1. orthorhombic V1 Zn1 (#67): r2SCAN meta-GGA volume 13 Å³/atom
2. cubic Ni5 Pa1 (#216): r2SCAN meta-GGA volume 13 Å³/atom
3. triclinic Bi1 Ce1 Hf10 O24 (#1), no spin: r2SCAN meta-GGA volume 12 Å³/atom
4. β-V₂O₅: r2SCAN+U+rVV10 volume 11 Å³/atom; vs measured: V2O5 (Pmmn): volume = 12.91 Å³/atom (diffraction)
5. monoclinic O45 Si1 V17 (#8): r2SCAN+U volume 12 Å³/atom
6. trigonal Ag1 F6 Y1 Zn1 (#143): r2SCAN meta-GGA volume 12 Å³/atom
7. K3Gd(BO3)2 (Pnma): r2SCAN meta-GGA volume 15 Å³/atom
8. PdSnTe3 (Pnma): r2SCAN+rVV10 volume 28 Å³/atom
9. cubic Cl6 Li1 Rb2 Sb1 (#225): r2SCAN+rVV10 volume 27 Å³/atom
10. rhombohedral Cr1 O3 V1 (#155): r2SCAN+U volume 10 Å³/atom
11. rhombohedral O3 Y2 (#167): HSE06 hybrid DFT volume 14 Å³/atom; vs measured: O3 Y2 (Ia-3): volume = 14.87 Å³/atom (diffraction)
12. calcite-type MgCO₃: r2SCAN meta-GGA volume 9 Å³/atom; vs measured: volume = 9.30 Å³/atom (diffraction)
13. monoclinic Bi1 S2 (#12): r2SCAN+rVV10 volume 24 Å³/atom
14. NaCaScWO6 (P21): r2SCAN+U volume 12 Å³/atom
15. monoclinic Al6 O11 Sn1 (#12): r2SCAN meta-GGA volume 10 Å³/atom
16. rhombohedral C4 Nb5 Zn1 (#160), no spin: r2SCAN meta-GGA volume 13 Å³/atom